{"formula": "Li5NaS3", "sg": "Imm2, no. 44", "xc": "WC", "remark": "doubtful", "effective mass of electrons [mₑ]": 0.43}
{"formula": "zinc-blende CdTe", "sg": "F-43m", "case": "at 2 GPa", "measured": "CdTe (F-43m) at ambient pressure: thermal conductivity = 7.5 W/(m K) (300 K)", "xc": "GGA-PBEsol", "average lattice thermal conductivity at 300 K [W/m·K]": 4.529, "κl,avg (300 K, no isotope scattering) [W/m·K]": 4.627}
{"formula": "Al2HgS4", "sg": "Fd-3m, no. 227", "measured": "Al2HgS4 (I-4): volume = 22.07 Å³/atom (diffraction)", "xc": "GGA-PBEsol", "average volume per atom [Å³/atom]": 19}
{"formula": "antifluorite dipotassium sulfide", "case": "+1% uniaxial strain along [111]", "xc": "GGA-PBEsol", "remark": "without LO-TO splitting", "highest optical phonon frequency at Γ [cm⁻¹]": 167}
{"formula": "WZrN", "sg": "P3m1, no. 156", "xc": "PET-MAD-S 1.6 (machine-learned potential)", "average volume per atom [Å³/atom]": 14}
{"formula": "InCu2Hf", "sg": "Fm-3m, no. 225", "xc": "GGA-PBEsol", "single-crystal elastic constant C44 [GPa]": 81.86, "ν_VRH": 0.322, "polycrystalline P-wave velocity [km/s]": 4.383, "isotropic aggregate VS [km/s]": 2.247, "θD from the mean sound velocity [K]": 299.2}
{"formula": "chalcopyrite copper gallium ditelluride", "measured": "Young's modulus = 60.4 GPa (chalcopyrite, ultrasound)", "xc": "PET-OMAD-S (machine-learned potential)", "G_Hill [GPa]": 22.39, "E_VRH [GPa]": 58.90, "single-crystal elastic constant C11 [GPa]": 71.30, "single-crystal elastic constant C12 [GPa]": 44.41, "single-crystal elastic constant C13 [GPa]": 44.01, "single-crystal elastic constant C33 [GPa]": 71.26}
{"formula": "zinc-blende GaP", "sg": "F-43m", "measured": "smallest direct gap = 2.88 eV (0 K, optical absorption)", "xc": "GLLB-SC", "computed lowest direct bandgap [eV]": 3.032}